Calculated properties

| crystal | space group | system | measured | theory | result |
|---|---|---|---|---|---|
| CdHg2S3 | Cc | - | - | r2SCAN0 | strong-absorption edge at α = 10 × 10⁴ cm⁻¹ 2.192 eV; spectral reflectance at 589 nm 24.45 %; real refractive index (589 nm) 2.911; k at 589 nm 0.341; real refractive index (193 nm) 2.317; k at 193 nm 0.899 |
| alpha-Ta2C | P-3m1 | - | formation enthalpy = -200.4 kJ/mol (powder, 298 K, torsion-effusion CO equilibrium pressures at 1740-1900 K) | HSE06 | ΔE_f -0.79 eV per atom |
| NbCoSe₂ | No. 115 | +2.4% biaxial strain in the (001) plane | - | HSEsol | maximum local spin moment 1.876 μB |
| Bi₂Sb₄SeTe₈ | No. 8 | +2.4% biaxial strain in the (001) plane | - | evGW0@r2SCAN | theoretical smallest direct gap 0.371 eV |